Computed values

At the r2SCAN level, Ge2 Se2 Sn1 Te1 (space group P3m1) (remark: doubtful: it includes the strain energy of another functional's geometry) shows a formation energy of -0.18 eV per atom.
According to MACE-MPA-0 (machine-learned potential), C2 Si1 Ti1 (space group P63mc) has a shear modulus (Hill average) of 56.95 GPa, a Young's modulus (Hill average) of 149.9 GPa, an elastic constant C11 of 293.1 GPa, an elastic constant C12 of 134.8 GPa, an elastic constant C13 of 113.8 GPa and an elastic constant C33 of 113.3 GPa.
According to PBE, Ag1 La1 O1 Se1 (space group P3m1) (on the lattice of LaAgOTe) has a mean distance to the nearest neighbour of 2.523 Å and a mean distance from the Se site to its 3 nearest neighbours of 2.562 Å.
At the PET-OMat-S (machine-learned potential) level, a 2D form of Ce1 La1 Te6 (-1% biaxial strain in its plane) shows an energy relative to the unstrained cell of 2.885 meV/atom and a mean in-plane stress, positive in tension of -1.950 N/m.
According to PBE, ordered In0.5Al0.5P (space group P3m1) (+0.5% biaxial strain in the (0001) plane) (remark: without LO-TO splitting) has a highest zone-center phonon frequency of 420 cm⁻¹.
At the PBEsol level, a sheet of TaAsCl shows a lowest optical phonon at the zone centre (negative if imaginary) of 98.41 cm⁻¹.
According to PET-OMat-S (machine-learned potential), Ag2Cl (space group P-3m1) has an elastic constant C44 of 8.77 GPa, a Poisson's ratio (Hill average) of 0.413, a longitudinal speed of sound in a polycrystal of 3.057 km/s, a transverse speed of sound in a polycrystal of 1.174 km/s and an elastic Debye temperature of 145.9 K.
At the PW91 level, a 2D form of Ga1 Sb3 Se4 Te2 (+1% biaxial strain in its plane) (remark: doubtful) shows an ionization potential of 5.12 eV.
According to PBEsol, ordered Na0.5Li0.5TiO2 (space group C2/m) (+2% biaxial strain in the (001) plane) has a computed band gap of 0.00 eV.
Measurements on unstrained YAlO3 (Pnma) find a refractive index of 1.95 (298 K, Ce-activated) and a size of the birefringence of 0.017 (single crystal, at 589 nm). Measurements on unstrained YAlO3 (orthorhombic distorted perovskite (Pbnm), Pnma) find an electronic permittivity of 3.677 (single crystal, along a, 300 K, spectroscopic ellipsometry). At the PBEsol level, yttrium orthoaluminate (space group R32) (-3% uniaxial strain along [0001]) shows a lowest optical phonon at the zone centre (negative if imaginary) of 115.8 cm⁻¹, a mean electronic relative permittivity of 4.008, a long-wavelength refractive index (mean over directions) of 2.002 and a birefringence (extraordinary less ordinary index) of -0.096.
At the SCAN level, Li1 Mg1 Sn1 (space group F-43m) shows a volume of 21.6 Å³ per atom.
According to r2SCAN, gamma-TiFeH2 (space group Cmmm) has a computed band gap of 0.00 eV.
In the lab, MgLu (Pm-3m) shows a volume of 25.89 Å³/atom (diffraction). According to r2SCAN, B2 MgLu has a volume of 25.7 Å³ per atom.
According to PBEsol, C1 Ge7 Pb2 Si6 (space group P3m1) has a lattice constant a of 3.905 Å, a lattice constant c of 26.47 Å, a density of 5.241 g/cm³, a mean distance to the nearest neighbour of 2.352 Å, a shortest distance from C to its first shell of neighbours of 1.901 Å and a longest distance from C to its first shell of neighbours of 1.901 Å.
At the PBE level, AuHg (space group P63/mmc) shows a lowest optical phonon at the zone centre (negative if imaginary) of 62.13 cm⁻¹.
According to MACE-MPA-0 (machine-learned potential), Bi1 O6 P1 Pb2 (space group P4/mmm) has a volume of 14.5 Å³ per atom.